1. Fe1 H6 Th1 in R-3m: DD-r2SCANH calculated widest gap near the Fermi level 2.819 eV, calculated gap between filled and empty levels 2.819 eV
2. Mg1 O8 Zn7 in I-42m, neutral missing zinc atom (site 2 of 3), 32-atom supercell: HSE calculated widest gap near the Fermi level 1.320 eV, calculated gap between filled and empty levels 0.962 eV, net spin moment of the cell 2 μB, largest spin moment on one atom 0.453 μB
3. Cs2 Mn3 Te4 in Ibam, neutral missing tellurium atom, 36-atom supercell: HSE (remark: not the ground state) calculated widest gap near the Fermi level 1.586 eV, calculated gap between filled and empty levels 1.586 eV, net spin moment of the cell 60 μB, largest spin moment on one atom 4.728 μB
4. Mn1 O6 Sr2 Zr1 in Fm-3m: HSE (remark: not the ground state) calculated widest gap near the Fermi level 3.420 eV, calculated gap between filled and empty levels 3.420 eV, largest spin moment on one atom 2.695 μB
5. delafossite CuInO2 in R-3m: r2SCAN0 calculated widest gap near the Fermi level 2.674 eV, calculated gap between filled and empty levels 2.674 eV
6. Al3 As6 Ga4 Sb1 in R3m, germanium dopant on a gallium site (site 1 of 4), 1 of 12 replaced: LC-ωPBE (remark: doubtful) calculated widest gap near the Fermi level 0.667 eV, net spin moment of the cell 0.500 μB, largest spin moment on one atom 0.055 μB
7. alpha-Cu3V2O8 in P-1, boron dopant on a copper site (5-fold site), 1 of 6 replaced: HSE (remark: doubtful) calculated widest gap near the Fermi level 0.696 eV; vs lab value: undoped Cu3V2O8 (P-1): band gap = 2.18 eV (powder, diffuse reflectance)
8. K1 Nb3 O8 in Cmcm, sulfur dopant on an oxygen site (site 4 of 5), 3.12% S substitution: DSH calculated widest gap near the Fermi level 4.300 eV, calculated gap between filled and empty levels 4.300 eV; vs lab value: undoped K1 Nb3 O8 (Cmcm): optical gap = 3.06 eV (solid-state synthesis, photocatalyst powder)
9. NiAs-type MgTe in P63/mmc, iron dopant on a magnesium site, 1 of 36 replaced: ωB97X (remark: doubtful: the step to a band edge, which was taken from another method's bands, may not hold here) calculated widest gap near the Fermi level 5.263 eV, calculated gap between filled and empty levels 5.263 eV; vs lab value: undoped MgTe (zincblende, F-43m): band gap = 3.4 eV (direct, low temperature)
10. F1 O1 P1 in P21, neutral missing fluorine atom, 36-atom supercell: HSE06+D3 calculated widest gap near the Fermi level 2.854 eV, calculated gap between filled and empty levels 2.854 eV, net spin moment of the cell 1 μB, largest spin moment on one atom 0.374 μB
11. Ge11 Si2 Sn1 in Cm: HSE calculated widest gap near the Fermi level 0.353 eV, calculated gap between filled and empty levels 0.353 eV
12. O2 Po1 in Fm-3m, bismuth dopant on a polonium site, 1 of 16 replaced: r2SCAN0 calculated widest gap near the Fermi level 1.732 eV, calculated gap between filled and empty levels 1.441 eV, net spin moment of the cell 1 μB, largest spin moment on one atom 0.181 μB
13. MgZnO2 in P-421m, neutral O vacancy (next to 1 Mg and 3 Zn), 32-atom cell: r²SCAN calculated widest gap near the Fermi level 2.269 eV, calculated gap between filled and empty levels 2.269 eV; vs lab value: MgZnO2 (alloy, P63mc): band gap = 4.5 eV (film)
14. Al3PAs2 in C2, neutral P vacancy, 48-atom cell: LC-ωPBE (remark: doubtful) calculated widest gap near the Fermi level 4.931 eV
15. Br6 Cd1 V2, two-dimensional crystal: HISS calculated widest gap near the Fermi level 4.507 eV, calculated gap between filled and empty levels 4.507 eV, largest spin moment on one atom 2.750 μB
16. B1 Mg3 N3 in P4/mmm, lithium dopant on a magnesium site (4-fold site), 1 of 24 replaced: r2SCAN+rVV10 (remark: doubtful) calculated widest gap near the Fermi level 0.412 eV
17. scheelite-type BaMoO4: RS-DDH calculated widest gap near the Fermi level 6.732 eV, calculated gap between filled and empty levels 6.732 eV; vs lab value: optical gap = 4.3 eV (scheelite, powder, solid-state synthesis at 900 C, crystallite size 154 nm, UV-Vis absorption)
18. Bi1 O3 Zn1 in P-1, neutral missing oxygen atom (site 5 of 6), 40-atom supercell: GGA-PBEsol (remark: doubtful) calculated widest gap near the Fermi level 1.057 eV
19. Ba1 O2 in Cmce, sulfur dopant on an oxygen site (site 1 of 2), 1 of 16 replaced: DD-RSH-CAM calculated widest gap near the Fermi level 5.724 eV, calculated gap between filled and empty levels 5.724 eV
20. hexagonal LiO, gold dopant on a lithium site (site 2 of 2), 2.78% Au substitution: mTASK calculated widest gap near the Fermi level 4.142 eV, calculated gap between filled and empty levels 4.142 eV; vs lab value: undoped LiO (P63/mmc): optical gap = 3.0 eV (powder, 295 K, UV/Vis diffuse reflectance)
21. Bi2 Ca1 O6 Sn1 in R3, neutral missing oxygen atom (3-fold site), 40-atom supercell: r2SCAN50 calculated widest gap near the Fermi level 5.069 eV, calculated gap between filled and empty levels 5.069 eV
22. Pb2CdS3 in P-3m1, Br substituting for S (next to 3 Cd and 3 Pb), 1 in 27: GGA-PBEsol calculated widest gap near the Fermi level 0.620 eV, calculated gap between filled and empty levels 0.000 eV
23. K1 La1 O6 Ti2 in Imm2, neutral missing lanthanum atom, 40-atom supercell: GGA-PBEsol calculated widest gap near the Fermi level 1.833 eV, calculated gap between filled and empty levels 0.000 eV
24. Al2 As1 In1 P2 in P63mc, germanium dopant on an arsenic site, 1 of 8 replaced: GGA-PBEsol (remark: doubtful: the moment doesn't fit the electron count, so bands are partly filled on this k-mesh) calculated widest gap near the Fermi level 0.281 eV, calculated gap between filled and empty levels 0.000 eV